DFT results

Rh₂CrSi in Cmcm, orthorhombic by r2SCAN meta-GGA => magnetic moment 0.00 Bohr magnetons per atom
MnIn₂PuO₈ in Cmmm, orthorhombic by r2SCAN meta-GGA => electron DOS effective mass 1.2 m0, 300 K effective density of conduction-band states N_C 3.5e+19 per cm³, energy difference from the first conduction band to the next with the same spin 0.29 eV, energy separation to the opposite-spin conduction band minimum 0.78 eV, hole effective mass 1.7 m0, hole DOS mass m_dh 1.5 m0
Ba2In5Sn3 in Ibam by r2SCAN meta-GGA => closest In–Sn contact distance 2.85 angstrom, shortest In–In distance 2.96 angstrom, closest Ba–In contact distance 3.85 angstrom
Ca2Cu2In in Cmmm by r2SCAN meta-GGA => volume 22.5 A^3/atom
Ti4BiSb in I4mm by r2SCAN meta-GGA => reflectivity (450 nm) 40 %, reflectivity (550 nm) 43 %, reflectivity (633 nm) 48 %, reflectivity (650 nm) 48 %
Co2Ni5Cu in Immm by r2SCAN meta-GGA => magnetisation μ_0M 0.96 T, spin polarization at the Fermi level -66 %
K₂CeI₂Cl₄ in C2/m, monoclinic by r2SCAN+rVV10 shifted to the HSE06 gap => refractive index in the long-wavelength limit 1.89, high-frequency relative permittivity 3.58, RI at 589 nm 2.06, Δn (long-wavelength limit) 0.174, optical anisotropy Δn (589 nm) 0.334, direct optical absorption onset E_onset at 1 μm⁻¹ 2.47 eV
CeV₂O₆(IO₃) in Pbcm, orthorhombic by r2SCAN meta-GGA => volume 14.2 A^3/atom [observed: volume 14.28 Å³/atom (100 K, diffraction)]
La₃InO₃ in C2/m, monoclinic by r2SCAN meta-GGA => mean Bader atomic volume of lanthanum 22.3 Å3, mean Bader atomic volume of indium 43.8 Å3, mean Bader atomic volume of oxygen 16.1 Å3
SrCa₄InAl₅ in P6̄m2, hexagonal by r2SCAN meta-GGA => imaginary dielectric function ε_2 (interband only) at 0.5 eV 63, imaginary dielectric function ε_2 (interband only) at 0.75 eV 43, imaginary dielectric function ε_2 (interband only) at 1 eV 33, imaginary dielectric function ε_2 (interband only) at 1.25 eV 26, imaginary dielectric function ε_2 (interband only) at 1.5 eV 20, imaginary dielectric function ε_2 (interband only) at 2 eV 18
LaPtCuSn₂ in I4̄m2, tetragonal, 119Sn Mössbauer spectrum by r2SCAN meta-GGA => Sn Mössbauer shift δ (w.r.t. CaSnO₃ or SnO₂) 1.68 mm/s, quadrupolar splitting for Sn -0.84 mm/s, principal EFG component V_zz at the Sn site 9.80 ×10²¹ V/m², (V_xx − V_yy)/V_zz at the Sn site 0.49
LaIrCuGa2 in P4/nmm by r2SCAN meta-GGA => formation enthalpy -0.66 eV per atom